First-principles data

At the DFT (LDA) level, KAlS2 (potassium aluminum sulfide) in P-4m2 (remark: doubtful: the cell is unstable against strain in DFT) shows a single-crystal elastic constant C11 of 87.89 GPa, a single-crystal elastic constant C12 of 7.56 GPa, a single-crystal elastic constant C13 of 31.75 GPa, a single-crystal elastic constant C33 of 102.4 GPa and a single-crystal elastic constant C44 of -26.13 GPa.

According to DFT-r2SCAN, Cu2HgSiSe3S in Cm has an average distance d_avg from S to the 4 nearest atoms of 2.336 angstrom and an average distance d_avg from Se to the 4 nearest atoms of 2.457 angstrom.

According to SevenNet-0+D3(BJ) (machine-learned potential), H2As2ZrO6 in P-3 has a formation energy per atom of -1.48 eV/atom.

According to TPSS, LaAg2GeSi in I4mm ((001) in-plane biaxial strain of -1.2%) has a DOS within ~0.2 eV of EF of 0.245 states/eV per atom.

According to MACE-MPA-0+D3(BJ) (machine-learned potential), LaPtI (lanthanum platinum iodide) in P-3m1 has a formation energy per atom of -1.42 eV/atom.

According to PBEsol+D3(BJ), As4Se4Br3Cl in Cm (remark: doubtful: it includes the strain energy of another functional's geometry) has a formation energy per atom of -0.41 eV/atom.

At the r²SCAN+SOC level, TiZrW2N4 (titanium zirconium tungsten nitride) in Amm2 (with the lattice vectors of TiNbW2N4) shows a DOS within ~0.2 eV of EF of 0.142 states/eV per atom.

According to DFT (LDA), CsCl-type cesium iodide in Pm-3m (remark: without LO-TO splitting) has an ω_max(Γ) of 69 cm^-1. When it is measured, the highest zone-centre phonon is 63.71 cm⁻¹ (measured phonon dispersion).

According to PET-OMAD-S (machine-learned potential), Ti2MoCN2 in I4/mmm has an incompressibility of 262 GPa.

At the MACE-MPA-0 (machine-learned potential) level, BaCu2P4 (barium copper phosphide) in I4/mmm shows a single-crystal elastic constant C44 of 33.02 GPa, a Hill-averaged Poisson ratio of 0.419, a vL (polycrystal) of 4.105 km s⁻¹, a transverse sound velocity vt of the polycrystalline aggregate of 1.529 km s⁻¹ and a Debye temperature from elastic constants of 190.3 K.

At the SG4 level, lanthanum orthoantimonate in I4_1/a shows a single-crystal elastic constant C44 of 28.97 GPa.

At the r²SCAN+SOC level, 1T-niobium ditelluride in P-3m1 shows a DOS within ~0.2 eV of EF of 0.663 states/eV per atom.

According to DFT-r2SCAN, AuGaS2 in R-3m has a me* of 0.26 m_0.

According to DFT-r2SCAN, Be4CdS5 (beryllium cadmium sulfide) in I-4m2 (remark: without LO-TO splitting) has an ω_max(Γ) of 639 cm^-1.

At the SevenNet-0 (machine-learned potential) level, CoFeO3 (cobalt iron oxide) in R3c (with the lattice vectors of TiFeO3) (remark: without LO-TO splitting) shows an ω_max(Γ) of 416 cm^-1.

At the DFT (LDA) level, V2NbMoC3 in R3m shows a DOS within ~0.2 eV of EF of 0.578 states/eV per atom.

According to DFT-HSE06, hafnium titanate in P2/c has a calculated band gap Eg of 4.47 eV. In experiments on HfTiO4 (orthorhombic, Pbcn), the optical gap is 3.42 eV (nanostructure, nanocrystalline sputtered film, allowed indirect transition, optical transmission).

At the DFT-HSE06 level, intermetallic Y4AgCd in P4/mmm (with the lattice vectors of Y4AgIn) shows a calculated band gap Eg of 0.00 eV.

At the PBEsol+D3 level, tetragonal bismuth oxide bromide in P4/nmm shows a calculated band gap Eg of 2.05 eV. Measurements on BiOBr (P4/nmm) find an optical gap of 2.72 eV (powder, Kubelka-Munk plot, indirect (exponent 1/2), UV-vis diffuse reflectance).

At the BEEF-vdW level, intermetallic Mo2AlRh in P4/mmm shows a formation energy per atom of -0.25 eV/atom.

At the HISS level, ScHfO2 (scandium hafnium oxide) in P6_3/mmc shows a DOS within ~0.2 eV of EF of 0.331 states/eV per atom.

According to HISS, Ga2SbS in C2/m has a calculated band gap Eg of 0.00 eV.

At the DFT-PBEsol level, C49 titanium disilicide in Cmcm (remark: without LO-TO splitting) shows an ω_max(Γ) of 466 cm^-1.

At the DFT-HSE06 level, AlGaN2 (aluminum gallium nitride) in Pmc2_1 shows a calculated Eg^dir of 4.388 eV.